First-principles data

Within DFT (PBEsol), Mg2CuPt3Zn6 (Imm2, No. 44) is found to have a theoretical E_g of 0.00 eV.

Within PET-OMat-S+D3(BJ) (machine-learned potential), cadmium(II) oxide (R3m, No. 160) (+2% axial strain in the [0001] direction) (remark: without LO-TO splitting) is found to have a highest-frequency Γ mode without LO–TO splitting of 449 1/cm. As measured, unstrained CdO (rocksalt, Fm-3m) has a highest zone-centre phonon of 262 cm⁻¹ (infrared measurements).

YGe2NbO8 (I-4m2, No. 119) was studied in DFT (PBEsol), where its elastic tensor component C13 equals 128.5 GPa, its elastic tensor component C33 equals 437.0 GPa, its elastic tensor component C44 equals 75.47 GPa, its polycrystalline Poisson's ratio ν (Hill average) equals 0.317, its polycrystalline longitudinal elastic wave velocity v_l equals 7.508 km s⁻¹ and its polycrystalline transverse sound velocity equals 3.888 km s⁻¹.

Within HSE06 hybrid DFT, Li2CdSiSe4 (I-4, No. 82) (uniaxially strained by -2.4% along [100], zero transverse strain) is found to have a ⟨d_NN⟩ of 2.385 Å, a shortest Si nearest-neighbour distance of 2.272 Å and a distance from silicon to the furthest atom in its first coordination sphere of 2.274 Å.

Ti3Mo2 (R-3m, No. 166) was studied in r2SCAN-L, where its volume equals 16.3 Å3/atom.

Within LDA+U, ZnHfO3 (R-3, No. 148) is found to have a directionally averaged hole effective mass (harmonic mean) of 1.506 m_e.

Within HSE06+D3(BJ), SeO2 (Aea2) (remark: without LO-TO splitting) is found to have a highest-frequency Γ mode without LO–TO splitting of 975 1/cm.

Within r2SCAN+D4, Ca4SbTe2Cl (I4/mmm, No. 139) is found to have a directionally averaged hole effective mass (harmonic mean) of 0.610 m_e.

ferrous sulfide (P4/nmm, No. 129) was studied in GAM, where its theoretical E_g equals 0.00 eV. Experiment gives FeS (P-62c) a band gap of 0.1 eV (p-type).

Zr3Ti3AgIn (R3, No. 146) was studied in r2SCAN+D3(BJ)-ATM, where its theoretical E_g equals 0.00 eV.

PtPdAgZn (Pmmm, No. 47) was studied in r2SCAN meta-GGA, where its mean density of states in a window of roughly ±0.2 eV centred on E_F equals 0.361 states/eV per atom, its Fermi-surface average of v_F equals 7.319 10⁵ m/s, its free-carrier plasma energy averaged over all directions equals 6.701 eV and its direction-averaged ρλ equals 9.859 10⁻¹⁶ Ω m².

Na3In3SeS5 (P31m, No. 157) (at a pressure of 1.5 GPa) was studied in HSE06 hybrid DFT, where its unit cell dimension a equals 6.573 Å, its lattice constant c equals 6.756 Å, its ρ equals 4.288 g/cm³, its ⟨d_NN⟩ equals 2.679 Å, its shortest Na nearest-neighbour distance equals 2.838 Å and its distance from sodium to the furthest atom in its first coordination sphere equals 2.925 Å.

Within r2SCAN+D3(BJ), Sb4AlN5 (R3m, No. 160) (cell parameters taken from In4AlN5) is found to have a mean density of states in a window of roughly ±0.2 eV centred on E_F of 0.303 states/eV per atom.

Ti2VGeSi5 (C2, No. 5) was studied in DFT (PBEsol) (remark: without LO-TO splitting), where its highest-frequency Γ mode without LO–TO splitting equals 393 1/cm.

strontium zinc oxide (R-3m, No. 166) was studied in PBEsol+D3(BJ) (remark: doubtful: it includes the strain energy of another functional's geometry), where its E_form equals -2.07 eV/atom.

BaP2 (I4_1/amd, No. 141) was studied in PET-OMat-S (machine-learned potential) (remark: doubtful: it relaxed to a cell whose proportions differ from the given one's by over 8%; without LO-TO splitting), where its highest-frequency Γ mode without LO–TO splitting equals 378 1/cm.